Crystal	Space group	System	expt.	Functional	Remark	Result
tetragonal AuLu2O2	No. 139	-	-	r2SCAN+rVV10	-	DOS within ~0.2 eV of E_F 0.157 states/eV per atom
cubic GeF4 (germanium tetrafluoride)	No. 217	at 1 GPa	-	r2SCAN+D3(BJ)	-	lowest Γ-point phonon frequency excluding acoustic modes (imaginary reported as negative) 161.8 cm-1
RhPdZnAl	P4mm	at 12 GPa	-	N12	-	lowest Γ-point phonon frequency excluding acoustic modes (imaginary reported as negative) 136.6 cm-1
hexagonal SnZr2	No. 194	-	-	HISS	-	lowest Γ-point phonon frequency excluding acoustic modes (imaginary reported as negative) 92.04 cm-1
trigonal Sn3HfSSe7	No. 156	-	-	HSE06+D3(BJ)	without LO-TO splitting	ω_max(Γ) 333 cm-1
Al2Ga2SbAs3	Pmm2	+1.5% biaxial strain in the (001) plane, other dimensions held	-	GFN1-xTB (tight binding)	-	total energy per atom referenced to zero strain 4.366 meV atom⁻¹; avg. in-plane stress (+ = tension) 1.872 GPa
AlB2-type tungsten diboride	-	-	volume 8.03 Å³/atom (diffraction)	optB86b-vdW	-	mean atomic volume 9 Å³ per atom
trigonal Mo6Ta2Zr	No. 162	-	-	PBEsol	-	mean atomic volume 16 Å³ per atom
trigonal La2CF2	No. 164	-	-	rVV10	without LO-TO splitting	ω_max(Γ) 452 cm-1
monoclinic Mo2WSTe2Se3	No. 8	-	-	r2SCAN+rVV10	-	crystal density 7.528 g/cc; average distance from each atom to its closest neighbor 2.530 Å; lattice constant a 17.40 Å; length of lattice vector b 3.358 Å; cell length c 7.084 Å; β (conventional cell) 106.4 °
rhombohedral AlGa4P2As3	No. 160	-3% biaxial strain in the (0001) plane	-	r2SCAN	-	theoretical lowest direct bandgap 1.647 eV
hexagonal Al3Ni2Sr	No. 191	-	-	PBEsol	-	K_0 94 GPa
trigonal BiCaPO6	No. 149	-	-	MACE-MPA-0 (machine-learned potential)	-	mean atomic volume 13 Å³ per atom
BaSrFe2N6	Fm-3m	-	-	PBEsol	-	DOS within ~0.2 eV of E_F 0.961 states/eV per atom; spin polarization around the Fermi energy 31.12 %; single-crystal elastic constant C11 141.5 GPa; single-crystal elastic constant C12 145.3 GPa; single-crystal elastic constant C44 50.05 GPa; highest spin magnetic moment among all atomic sites 1.629 μB
orthorhombic Bi2SSe2	No. 58	-	-	HSE06	-	theoretical energy gap 1.0 eV
rhombohedral SnZnSc2O6	No. 146	-	-	r2SCAN	-	static dielectric constant 17
Cd2HgSe2S	Cm	-	-	EV93	-	CBM effective mass 0.09 m_0
tetragonal SnZn2SiAs4	No. 121	-1.6% biaxial strain in the (001) plane	-	HSE06	-	lattice constant a 5.619 Å; cell length c 11.67 Å; crystal density 5.204 g/cc; average distance from each atom to its closest neighbor 2.415 Å; shortest Si–neighbor distance in the first coordination shell 2.363 Å; largest Si–ligand distance in the first coordination shell 2.363 Å
tetragonal Cd2SSe	No. 141	at 2 GPa	-	PET-MAD-S 1.6 (machine-learned potential)	-	lowest Γ-point phonon frequency excluding acoustic modes (imaginary reported as negative) 50.55 cm-1
tetragonal Pt2BaAs	No. 122	-1% uniaxial strain along [110]	-	HSE06	-	mean atomic volume 28 Å³ per atom
InGaS3	Cmc21	-0.75% biaxial strain in the (010) plane	-	r2SCAN+D3(BJ)	without LO-TO splitting	ω_max(Γ) 400 cm-1
rhombohedral BiAlZn2O6	No. 146	-	-	PBEsol	-	theoretical lowest direct bandgap 0.653 eV
tetragonal TaBaNO2	No. 99	-	-	MS0	-	mean atomic volume 14 Å³ per atom
tetragonal In2SiO	No. 122	-	-	LDA	doubtful: it includes the strain energy of another functional's geometry	enthalpy of formation -0.5 eV atom⁻¹